1. Cr2As2O7 (C2/m): PBE+U net magnetization 0.00 μB per atom
2. NiCoFe3 (Fmm2), (100) plane strained biaxially by -1.2%: GGA-PBEsol net magnetization 1.96 μB per atom
3. spherocobaltite (cobalt(II) carbonate), AFM, alternating (0001) planes: WC net magnetization 0.00 μB per atom
4. FeMnP (P4/nmm): GGA-PBEsol net magnetization 0.00 μB per atom
5. cubic perovskite CaFeO3 (Pm-3m): r2SCAN meta-GGA net magnetization 0.73 μB per atom
6. NbIr2RuO8 (Cmm2), +1.6% uniaxial deformation along [001]: GGA-PBE net magnetization 0.06 μB per atom
7. SrEu (Cmmm), +4.5% shear strain between [010] and [001]: WC net magnetization 0.00 μB per atom
8. MgGdGe2 (I41/amd): PBE+U net magnetization 0.00 μB per atom
9. MnFePtNi (Pmmm): GGA-PBEsol (remark: not the ground state) net magnetization 1.37 μB per atom
10. PdNi3 (Fm-3m): GGA-PBEsol net magnetization 0.50 μB per atom; vs measured: Ni0.75Pd0.25 (alloy, Fm-3m): saturation moment per atom 0.59 μB
11. V6Sr2BaO15 (C2): PBE+U net magnetization 0.00 μB per atom
12. ZnCdEu2 (P4/mmm), under 3 GPa pressure: RPBE net magnetization 3.56 μB per atom
13. Ni5CoPdMn (Pmm2): PW91 net magnetization 1.08 μB per atom
14. ferrous chromate, freestanding sheet, uniaxial ΔL/L_0 = -3% along the in-plane direction orthogonal to a shortest lattice vector: PBE+U net magnetization 1.00 μB per atom
15. Ga3Nd (Pm-3m), (001) plane strained biaxially by -0.8%: r²SCAN+rVV10 net magnetization 0.00 μB per atom
16. NbTiCrN3 (P-3m1), +3.6% uniaxial deformation along [0001]: RPBE net magnetization 0.38 μB per atom
17. ferrite (elemental iron), +2% biaxial strain parallel to (001), zero out-of-plane strain: GGA-PBE net magnetization 2.26 μB per atom; vs measured: unstrained Fe (Im-3m): saturation moment per atom 2.21 μB (0 K)
18. Ni2Co2SiGe (P-6m2): GGA-PBE net magnetization 0.12 μB per atom
19. MnC2O6 (P21/c), (001) plane strained biaxially by -2.4%: r²SCAN+D3(BJ) net magnetization 0.33 μB per atom
20. grattarolaite (Fe3PO7) (R3m), (0001) plane strained biaxially by -1.2%: DFT-LDA (remark: not the ground state) net magnetization 1.36 μB per atom
21. L10 FePt (P4/mmm): RPBE net magnetization 1.68 μB per atom; vs measured: net moment 1.7 μB/atom
22. chromium(III) tantalate (Pmn21), FM: vdW-DF-C09 net magnetization 0.50 μB per atom
23. Heusler SnMnRu2: DFT-LDA (remark: not the ground state) net magnetization 0.77 μB per atom
24. FeCrCaO4 (Pmmn): r2SCAN meta-GGA net magnetization 0.00 μB per atom
25. Al4YPr (F-43m), (001) plane strained biaxially by -2%: GGA-PBE (remark: doubtful: the cells may be in different spin or electronic states, so their differences needn't come from the stated change) net magnetization 0.42 μB per atom
26. titanium(III) bromide, freestanding sheet, biaxial in-plane strain ε = -0.75%: HSE06 hybrid DFT net magnetization 0.25 μB per atom
27. ZnMnBe4 (F-43m): GGA-PBEsol net magnetization 0.45 μB per atom
28. AuCo4In3 (P-6m2): GGA-PBE net magnetization 0.85 μB per atom
29. GaCrSr2O5 (Ima2): PBE+U net magnetization 0.00 μB per atom
30. Co5Pd (P-3m1): GGA-PBE net magnetization 1.41 μB per atom
31. K2B2VO6 (R-3m): PBE+U net magnetization 0.09 μB per atom
32. Ba4AlFeNb2O12 (Amm2), +4.5% uniaxial strain along [010], other dimensions held: r2SCAN meta-GGA net magnetization 0.25 μB per atom